Q: What does PET-OMat-S (machine-learned potential) give for AlGaInSb₃ [Pmm2, orthorhombic]?
A: The bulk modulus is 43 GPa.

When unstrained AuSn (P63/mmc) is measured, the volume is 22.35 Å³/atom (diffraction).
Q: What does PET-OMat-S (machine-learned potential) give for δ-AuSn [P63/mmc] (+1.2% biaxial strain in the (0001) plane)?
A: The volume is 24.2 Å³/atom.

Task: estimate the SevenNet-l3i5 (machine-learned potential) result for GaAlNa₂Se₄ [I4̄2m, tetragonal].
Answer: bulk modulus 26 GPa

Q: What does DFT-HSE06 give for Zn5S4Te [R3m]?
A: The calculated smallest direct gap is 1.146 eV.

Q: What does PET-OMat-S (machine-learned potential) give for Ga₂AlZn₃Y₆ [Immm, orthorhombic] (+2.4% uniaxial strain along [001])?
A: The energy relative to the unstrained cell is 3.757 meV/atom and the uniaxial stress, positive in tension is 2.167 GPa.

Q: What does DFT-HSE06 give for AgCa₂LiBr₆ [R3, rhombohedral] (+1.5% uniaxial strain along [1-100])?
A: The volume is 29.5 Å³/atom.

Task: estimate the DFT-PBEsol result for GaAl₂NiSr₂ [P6̄m2, hexagonal].
Answer: density of states within about 0.2 eV of the Fermi level 0.731 states/eV per atom

Q: What does DFT-PBEsol give for Ni₂Mo [Cmcm, orthorhombic] (on the lattice of MoRh2)?
A: The density of states within about 0.2 eV of the Fermi level is 0.975 states/eV per atom.